According to PBEsol, BaSiO3 in Amm2, No. 38 (-1% isotropic strain within the (001) plane) has an atomic volume of 13 Å3/atom.
At the PET-OMat-S (machine-learned potential) level, ZrTi2Cr2N5 in R3m, No. 160 shows an atomic volume of 10 Å3/atom.
According to LDA, AlB3N3P in Cm, No. 8 has an atomic volume of 8 Å3/atom.
According to rSCAN, GaN (+0.5% isotropic strain within the (0001) plane) has an atomic volume of 12 Å3/atom. Experimentally, unstrained GaN (P63mc) has a volume of 11.52 Å³/atom (diffraction).
At the PBEsol level, monoclinic WO3 in P21/c (-2.4% biaxial strain in the (100) plane) shows an atomic volume of 13 Å3/atom. In the lab, unstrained WO3 (P21/c) shows a volume of 13.24 Å³/atom (diffraction).
According to r²SCAN, Ag3CuIn4 in Pmm2, No. 25 (+0.75% isotropic strain within the (001) plane) has an atomic volume of 20 Å3/atom.
At the LDA level, PtCuSn2 in P-3m1, No. 164 (-1% isotropic strain within the (0001) plane) shows an atomic volume of 18 Å3/atom.
According to LDA, In2GaNAs2 in Imm2, No. 44 (+2.4% isotropic strain within the (010) plane) has an atomic volume of 22 Å3/atom.
According to PBEsol, HfZrTiN3 in P-3m1, No. 164 (P-3m1 configuration, 33% heteroatomic pairs) has an atomic volume of 11 Å3/atom.
At the GFN1-xTB (tight binding) level, ZrSi7C8 in P3m1, No. 156 shows an atomic volume of 12 Å3/atom.
At the PBEsol level, Mn5Fe5B4Si2 in Cm, No. 8 (-1% isotropic strain within the (001) plane) shows an atomic volume of 9 Å3/atom.
At the PET-MAD-S 1.6 (machine-learned potential) level, ordered Ge1.5Si1.5N4 in Pm, No. 6 (-1.5% [010] uniaxial strain) shows an atomic volume of 11 Å3/atom.
According to LDA, ordered W0.125Mo0.875 in P2/m, No. 10 (+2.4% isotropic strain within the (100) plane) has an atomic volume of 16 Å3/atom.
According to PET-MAD-S 1.6 (machine-learned potential), ordered In0.25Al0.75N in Pm, No. 6 has an atomic volume of 12 Å3/atom.
According to MACE-MPA-0 (machine-learned potential), Pt2SSe in P-6m2 has an atomic volume of 19 Å3/atom.
According to PET-MAD-S 1.6+D3(BJ) (machine-learned potential), spinel MgGa2O4 in Fd-3m, No. 227 has an atomic volume of 10 Å3/atom.